First-principles data

Calculations on LuTlPo2 (P6_3/mmc) with hybrid DFT (HSE06) yield a theoretical band gap of 0.6 eV. Calculations on BaSrCaP2 (P3m1) with r2SCANh yield a theoretical band gap of 2.2 eV. With hybrid DFT (HSE06), we obtain for Na2Mg2BiSb (P4mm) a theoretical band gap of 1.2 eV. With DD-r2SCANH with spin-orbit coupling, we obtain for Ba3MgTi2O8 (P-3m1) a theoretical band gap of 7.3 eV. Calculations on LiLa(CN2)2 (C2/c) with DFT (r2SCAN) yield a theoretical band gap of 2.9 eV. With DFT (r2SCAN), we obtain for Cr2Se2Cl (Pnma) a theoretical band gap of 0.0 eV. With hybrid DFT (HSE06), we obtain for Sr2GeWO6 (R3) a theoretical band gap of 2.7 eV. With hybrid DFT (HSE06), we obtain for RbLi3TiO4 (P-1) a theoretical band gap of 6.2 eV. Calculations on Sc2Ti2MnRh5 (R-3m) with DFT (r2SCAN) yield a theoretical band gap of 0.0 eV. With hybrid DFT (HSE06), we obtain for BaMgSnS4 (Ama2) a theoretical band gap of 3.7 eV. Calculations on CsRbNa2H4 (Cmc2_1) with hybrid DFT (HSE06) yield a theoretical band gap of 3.7 eV. Calculations on SiC (R-3m) with DFT-PBE yield a theoretical band gap of 0.3 eV. Measurements on SiC (4H polytype, P63mc) find a band gap of 3.26 eV. With hybrid DFT (HSE06), we obtain for KCuF4 (I4/mcm) a theoretical band gap of 4.2 eV. Calculations on LiScTi2O6 (Pmc2_1) with QSGW yield a theoretical band gap of 6.2 eV. With hybrid DFT (HSE06), we obtain for MgIrIn2 (P4_2/mnm) a theoretical band gap of 0.0 eV. With DFT-PBE, we obtain for LiBaNbO4 (Cc) a theoretical band gap of 4.8 eV. With hybrid DFT (HSE06), we obtain for Nd2(O2)3 (R-3c) (remark: 4f levels left out) a theoretical band gap of 5.7 eV. Calculations on Hf3InB (Pm-3m) with DFT-PBE yield a theoretical band gap of 0.0 eV. With DFT (r2SCAN), we obtain for α-quartz-type BeF2 a theoretical band gap of 9.4 eV. With GW (G0W0@r2SCAN), we obtain for AgRhP2Se6 (P-31c) (start: r²SCAN) a theoretical band gap of 1.4 eV. With hybrid DFT (HSE06), we obtain for GeC3F (P-3m1) a theoretical band gap of 0.0 eV. With hybrid DFT (HSE06), we obtain for LiFeAlH6 (F-43m) a theoretical band gap of 4.1 eV. Calculations on VBrCl2 (P-1) with r2SCAN+U yield a theoretical band gap of 1.5 eV. Calculations on CoC4N3 (C2/m) with r2SCAN+rVV10 yield a theoretical band gap of 1.8 eV. With PBE0, we obtain for normal spinel Mg2TiO4 (Fd-3m) a theoretical band gap of 7.2 eV. Calculations on K2Si4S9 (P1) with hybrid DFT (HSE06) yield a theoretical band gap of 3.6 eV. With DFT-PBEsol, we obtain for CaHg2CdF6 (P4/nmm) a theoretical band gap of 2.0 eV. Calculations on CsLuZn3Te5 (R3m) with hybrid DFT (HSE06) yield a theoretical band gap of 1.9 eV. Calculations on Y3Mg3AlSi2 (P-62m) with DFT (r2SCAN) yield a theoretical band gap of 0.0 eV. With DFT (r2SCAN), we obtain for MnNi4In (F-43m) a theoretical band gap of 0.0 eV. Calculations on CsHgCl3 (P3_121) with hybrid DFT (HSE06) yield a theoretical band gap of 2.2 eV. With hybrid DFT (HSE06), we obtain for KB4F13 (P1) a theoretical band gap of 10.5 eV.